{"compound": "tetragonal LiBe4H5(BH4)4", "space_group": "I-4", "method": "DFT (r2SCAN)", "computed energy band gap [eV]": 3.81}
{"compound": "(1 0 5) tetragonal Nb2Fe surface", "space_group": "I4/mmm", "method": "DFT-PBEsol", "surface energy σ [J/m2]": 2.57}
{"compound": "rhombohedral Th2PaGa2P2", "space_group": "R-3m", "method": "DFT (r2SCAN)", "remark": "the magnetic order is undecided", "largest atomic magnetic moment [Bohr magnetons]": 0.18, "magnetisation μ0M [T]": 0.00, "magnitude of the spin polarization at the Fermi level [%]": 0.00, "energy of the lowest non-ferromagnetic order relative to the ferromagnetic state [meV per magnetic atom]": -1}
{"compound": "orthorhombic FeNiSi", "space_group": "Pnma", "method": "DFT-PBEsol", "shear modulus of elasticity [GPa]": 90, "elastic modulus [GPa]": 238}
{"compound": "triclinic OsCl5 (osmium pentachloride)", "space_group": "P-1", "method": "hybrid DFT (HSE06)", "computed direct band gap [eV]": 1.82}
{"compound": "triclinic Ca3TiOS4", "space_group": "P-1", "method": "DFT (r2SCAN)", "formation energy [eV/atom]": -2.38}
{"compound": "monoclinic ErZrSbO5", "space_group": "P21/c", "method": "r2SCAN+rVV10", "remark": "4f moments left out", "magnetic moment [μB/atom]": 0.00}
{"compound": "tetragonal AlPO4 (aluminum phosphate)", "space_group": "P-4n2", "method": "r2SCAN+rVV10", "bulk modulus K [GPa]": 21, "expt.": "AlPO4 (berlinite, P3121): bulk modulus = 36 GPa (single crystal, isothermal, K' assumed 4, diamond anvil cell XRD)"}
{"compound": "tetragonal CsLi2As", "space_group": "I41/amd", "method": "DFT (r2SCAN)", "magnetic moment [μB/atom]": 0.00}
{"compound": "triclinic MgZnBeO3", "space_group": "P1", "method": "DFT (r2SCAN)", "density ρ [g/cm³]": 4.30, "E_hull (compound itself excluded from the hull) [meV/atom]": 75, "cohesive energy (E_coh) [eV/atom]": 5.04}
{"compound": "orthorhombic Lu2RuO6", "space_group": "Pbca", "method": "DFT (r2SCAN)", "computed energy band gap [eV]": 0.47}
{"compound": "PtTaTe4", "space_group": "Pmn21", "method": "the learned potential PET-MAD, at its own relaxed structure and not DFT's", "MLIP-relaxed volume [Å³/atom]": 28.61, "E_f (MLIP energies, MLIP-relaxed geometries) [eV/atom]": -0.382, "ML-potential decomposition energy (negative if stable, all structures relaxed with the same potential) [meV/atom]": 62}
{"compound": "orthorhombic MgZnBeS3", "space_group": "Pmn21", "method": "r2SCAN+rVV10", "magnetic moment [μB/atom]": 0.00}
{"compound": "HTB-FeF3", "space_group": "Cmcm", "method": "r2SCAN+U", "formation energy [eV/atom]": -2.62, "expt.": "FeF3 (trigonal, R-3c): formation enthalpy = -1042 kJ/mol"}
{"compound": "cubic Fe3Ni24Ge4Sb", "space_group": "Pm-3m", "method": "DFT (r2SCAN)", "largest atomic magnetic moment [Bohr magnetons]": 3.29, "magnetisation μ0M [T]": 0.63, "magnitude of the spin polarization at the Fermi level [%]": 39, "energy of the lowest non-ferromagnetic order relative to the ferromagnetic state [meV per magnetic atom]": 150}
{"compound": "hexagonal Bi2Ge2Te5", "space_group": "P-3m1", "method": "rev-vdW-DF2", "formation energy [eV/atom]": -0.16, "expt.": "formation enthalpy = -210 kJ/mol, or -0.2418 eV/atom (powder, 298 K, EMF of concentration cells)"}
{"compound": "monoclinic ZnIn2SiN4", "space_group": "P21", "method": "DFT (r2SCAN)", "computed direct band gap [eV]": 1.14}
{"compound": "orthorhombic SmFe10Al2", "space_group": "Immm", "method": "DFT (r2SCAN)", "density ρ [g/cm³]": 7.14, "E_hull (compound itself excluded from the hull) [meV/atom]": 55, "N(EF) [per eV per atom]": 0.60}
{"compound": "orthorhombic BaZnSnSe4", "space_group": "Ama2", "method": "DFT (r2SCAN)", "average volume per atom [Å³/atom]": 30.8}
{"compound": "Hf3GeO8", "space_group": "I-42m", "method": "DFT (r2SCAN)", "computed energy band gap [eV]": 5.22}
{"compound": "Ca2La7Ni3N9", "space_group": "C2/m", "system": "double counting: fixed, bands: pbesol, kelvin: 600", "method": "PBEsol+DMFT at 600 K with a fixed double counting, paramagnetic", "Eg (DMFT, paramagnetic) [eV]": 0.0, "DMFT quasiparticle mass enhancement m*/mb": 2.85, "linear specific-heat coefficient γ (DMFT, per f.u.) [mJ/(mol K²)]": 107.3, "maximum single-axis long-lived local moment of the paramagnetic phase from DMFT [Bohr magnetons]": 0.62, "maximum instantaneous local moment along a single axis (DMFT) [Bohr magnetons]": 1.11}
{"compound": "orthorhombic CdTe (cadmium telluride)", "space_group": "Pbca", "method": "HSE06+D3", "computed direct band gap [eV]": 1.76, "computed E_gap with SO coupling [eV]": 1.47, "density ρ [g/cm³]": 5.92, "E_hull (compound itself excluded from the hull) [meV/atom]": 39, "expt.": "CdTe (F-43m): density = 5.855 g/cm³; CdTe (cubic, F-43m): band gap = 1.44 eV (direct); CdTe (sphalerite, F-43m): band gap = 1.5 eV (at Γ)"}
{"compound": "triclinic Mg2Rh2O5", "space_group": "P1", "system": "NM calculation", "method": "r2SCAN+U", "computed energy band gap [eV]": 1.04}
{"compound": "Ti3ZnN", "space_group": "Cmcm", "system": "(010) surface", "method": "DFT (r2SCAN)", "work function Φ [eV]": 4.00}
{"compound": "hexagonal Zr3Co3GaSi2", "space_group": "P-62m", "method": "DFT (r2SCAN)", "shear modulus of elasticity [GPa]": 94, "elastic modulus [GPa]": 233}
{"compound": "monoclinic Y2Mn3P4", "space_group": "C2/m", "method": "r2SCAN+rVV10", "density ρ [g/cm³]": 4.53, "E_hull (compound itself excluded from the hull) [meV/atom]": 104, "cohesive energy (E_coh) [eV/atom]": 4.76, "N(EF) [per eV per atom]": 0.24}
{"compound": "Co2NiCu3As3", "space_group": "C2/m", "method": "r2SCAN+rVV10", "formation energy [eV/atom]": -0.14}
{"compound": "orthorhombic Ba3Sc2N4", "space_group": "Pnna", "method": "DFT (r2SCAN)", "average volume per atom [Å³/atom]": 20.5}
{"compound": "trigonal TaB6", "space_group": "P3m1", "method": "DFT (r2SCAN)", "magnetic moment [μB/atom]": 0.00}
{"compound": "rhombohedral Sc3TiO2N2", "space_group": "R-3m", "method": "DFT (r2SCAN)", "magnetic moment [μB/atom]": 0.00}
{"compound": "monoclinic SnMo2O7", "space_group": "C2/c", "method": "r2SCAN+rVV10", "average volume per atom [Å³/atom]": 11.7}
{"compound": "triclinic CuAuO(SeO3)", "space_group": "P-1", "method": "r2SCAN+rVV10", "formation energy [eV/atom]": -0.55}